Simulation summary

Formula & Symmetry & System & experimental value & Theory & Remark & Result \\
\hline
Rb₂VBr₅ & I4mm & - & - & mBEEF & - & spin polarisation of the electronic states near the Fermi level 100 %; largest local spin magnetic moment μ_spin 2.063 μB \\
CeAuGe & P6₃mc & under biaxial strain of -2.4% in the (11-20) plane, other dimensions fixed & unstrained CeAuGe (P63mc): ordered moment 1.1 μB (for Ce, neutron powder diffraction) & DFT (r2SCAN) & - & spin polarisation of the electronic states near the Fermi level 95.25 %; largest local spin magnetic moment μ_spin 0.725 μB \\
Y₂Co₆Al₃B & P-6m2 & - & - & hybrid DFT (HSE06) & doubtful & spin polarisation of the electronic states near the Fermi level 45.98 %; largest local spin magnetic moment μ_spin 1.790 μB \\
CuAgIrBr₆ & R3 & (0001)-plane biaxial strain: -2.4% & - & rVV10 & doubtful: the smearing may have much effect on the result & spin polarisation of the electronic states near the Fermi level -42.96 %; largest local spin magnetic moment μ_spin 0.314 μB \\
W2RuCo3 & R-3m & on the lattice of Nb2RuCo3 & - & DFT (r2SCAN) & - & spin polarisation of the electronic states near the Fermi level -21.56 %; largest local spin magnetic moment μ_spin 1.681 μB \\
MoRu₄Ge₃ & I4/mmm & - & - & GAM & doubtful & spin polarisation of the electronic states near the Fermi level 60.93 % \\
VPd₅ & Cmmm & (100)-plane biaxial strain: -1.6% & - & DFT (r2SCAN) & - & spin polarisation of the electronic states near the Fermi level 48.21 %; largest local spin magnetic moment μ_spin 1.540 μB; E(ε) − E(0) 4.562 meV/atom; average in-plane stress (tensile positive) -3.293 GPa \\
TaNi₇ & Fm-3m & under uniaxial strain of -3% in the [110] direction & - & DFT-PBEsol & doubtful & spin polarisation of the electronic states near the Fermi level -15.15 %; largest local spin magnetic moment μ_spin 0.205 μB \\
V₂SSe₃ & Pmn2₁ & (001)-plane biaxial strain: +3% & - & TASK & - & spin polarisation of the electronic states near the Fermi level 65.96 %; largest local spin magnetic moment μ_spin 1.628 μB \\
U₂Rh₂Sn & P4/mbm & - & ordered moment 0.53 μB (for U) & DFT (LDA) & - & spin polarisation of the electronic states near the Fermi level 62.24 %; largest local spin magnetic moment μ_spin 0.943 μB \\
PbTi₂ZrO₆ & Fm-3m & P = 8 GPa & - & WC & - & spin polarisation of the electronic states near the Fermi level 41.00 % \\
MnCoPd₂Pt₈ & I4mm & - & - & DFT (r2SCAN) & doubtful & spin polarisation of the electronic states near the Fermi level 7.47 % \\
KTlRuF₆ & F-43m & - & - & DFT (r2SCAN) & - & spin polarisation of the electronic states near the Fermi level -100 %; largest local spin magnetic moment μ_spin 1.544 μB \\
TiAlV₂Pd₁₂ & I4/mmm & - & - & DFT (r2SCAN) & doubtful: the average over energy may be far from the value at the Fermi level itself, and can even change the other way & spin polarisation of the electronic states near the Fermi level 36.04 % \\
Al₄Co₅ & I4/mmm & constrained to the Fe₄Co₅ lattice & - & optB88-vdW & doubtful & spin polarisation of the electronic states near the Fermi level -46.27 % \\
Ce₂CuRuSi₂ & P-4m2 & - & - & DFT-PBEsol & - & spin polarisation of the electronic states near the Fermi level 37.79 %; largest local spin magnetic moment μ_spin 0.396 μB \\